First-principles data

Calculations on TiTa2CN2 (P3m1) (on the lattice of TiW2CN2) with optB86b-vdW yield a net magnetization of 0.09 Bohr magnetons per atom.
With DFT-HSE06, we obtain for SrEuCu$_{2}$As$_{2}$ (P$\bar{3}$m1) (on the lattice of SrCaCu2As2) a net magnetization of 1.17 Bohr magnetons per atom.
Calculations on NiSb2 (Fm-3m) (on the lattice of PtSb2) with DFT-r2SCAN yield a net magnetization of 0.00 Bohr magnetons per atom.
Calculations on FePd$_{4}$Au (Pmmm) with AM05 yield a net magnetization of 0.69 Bohr magnetons per atom.
With DFT-r2SCAN, we obtain for AgNi$_{2}$AlO$_{4}$ (I$\bar{4}$2m) (on the lattice of AgZn2AlO4) a net magnetization of 0.50 Bohr magnetons per atom.
With DFT-r2SCAN, we obtain for perovskite RbVF$_{3}$ a net magnetization of 0.00 Bohr magnetons per atom.
Calculations on WHfVO$_{6}$ (P312) with rMS-RPBEl (remark: not the ground state) yield a net magnetization of 0.33 Bohr magnetons per atom.
With SCAN+rVV10, we obtain for Ba$_{2}$FeCd (R3m) a net magnetization of 0.00 Bohr magnetons per atom.
With DFT-HSE06, we obtain for Nb2Ti2CN3 (Pm) (on the lattice of Nb2W2CN3) a net magnetization of 0.31 Bohr magnetons per atom.
Calculations on Rh$_{2}$CoSb (I4/mmm) with HISS yield a net magnetization of 0.66 Bohr magnetons per atom. In the lab, it shows a saturation moment per atom of 0.65 μB (tetragonal D0_22 Heusler, single crystal, 2 K, magnetometry).
Calculations on Zr2CuPdAl2 (C2/m) with DFT-PBEsol (remark: doubtful: two programs disagree under PBEsol) yield a net magnetization of 0.14 Bohr magnetons per atom.
Calculations on MnZn$_{4}$ (Im$\bar{3}$m) with DFT-r2SCAN (remark: not the ground state) yield a net magnetization of 0.00 Bohr magnetons per atom.
Calculations on Co8Al3C (P422) with DFT (LDA) yield a net magnetization of 0.61 Bohr magnetons per atom.
Calculations on BaCrF$_{6}$ (R$\bar{3}$) with DFT-PBEsol yield a net magnetization of 0.25 Bohr magnetons per atom.
Calculations on spinel CdV$_{2}$O$_{4}$ with r2SCAN+rVV10 (remark: not the ground state) yield a net magnetization of 0.57 Bohr magnetons per atom.
With SCAN, we obtain for Ti$_{6}$SnTe$_{2}$ (P$\bar{6}$2m) a net magnetization of 0.19 Bohr magnetons per atom.
With r2SCAN+rVV10, we obtain for MnZrF$_{6}$ (manganese hexafluorozirconate) (R$\bar{3}$) a net magnetization of 0.62 Bohr magnetons per atom.
Calculations on FeZn$_{2}$ (Cmcm) with DFT-HSE06 yield a net magnetization of 0.91 Bohr magnetons per atom.
Calculations on Co$_{3}$Ge (I4/mmm) with DFT-PBEsol yield a net magnetization of 0.70 Bohr magnetons per atom.
Calculations on γ-nickel orthosilicate with DFT-r2SCAN yield a net magnetization of 0.57 Bohr magnetons per atom.
With DFT-PBEsol, we obtain for CuCoP (P4/nmm) a net magnetization of 0.04 Bohr magnetons per atom.
Calculations on Mn$_{2}$IrGe (P4/mmm) with MS-B86bl yield a net magnetization of 1.72 Bohr magnetons per atom.
With mBEEF, we obtain for L21 FeCo$_{2}$Ga (+2.4% biaxial strain in the (001) plane, other dimensions held) a net magnetization of 1.27 Bohr magnetons per atom. In the lab, unstrained FeCo2Ga (Fm-3m) shows a saturation moment per atom of 1.26 μB.
Calculations on Ti$_{2}$Os (P$\bar{3}$m1) with r2SCAN-L yield a net magnetization of 0.40 Bohr magnetons per atom.
With N12-SX, we obtain for SrMoF$_{6}$ (P312) (+0.8% biaxial strain in the (11-20) plane) a net magnetization of 0.25 Bohr magnetons per atom.
Calculations on FeVO$_{4}$ (iron vanadate) (F222) (on the lattice of FeNbO4) with DFT-PBEsol yield a net magnetization of 0.00 Bohr magnetons per atom.
With r2SCAN+D3(BJ), we obtain for HfV2S3Se3 (P3m1) (on the lattice of HfSn2S3Se3) a net magnetization of 0.25 Bohr magnetons per atom.
With TASK, we obtain for Hg$_{2}$MnZnS$_{2}$Se$_{2}$ (Cm) (remark: not the ground state) a net magnetization of 0.63 Bohr magnetons per atom.
Calculations on Ba$_{2}$MnZn$_{2}$As$_{2}$O$_{2}$ (I4/mmm) with optB88-vdW yield a net magnetization of 0.52 Bohr magnetons per atom.
Calculations on L12 PtCo$_{3}$ with DFT-HSE06 yield a net magnetization of 1.63 Bohr magnetons per atom.
Calculations on MnHfCl6 (R-3) with HISS yield a net magnetization of 0.62 Bohr magnetons per atom.
With DFT (LDA), we obtain for MnCo$_{2}$Al (Fm$\bar{3}$m) (+1.6% biaxial strain in the (001) plane) a net magnetization of 1.01 Bohr magnetons per atom. When unstrained MnCo2Al (Fm-3m) is measured, the saturation moment per atom is 1.01 μB (bulk).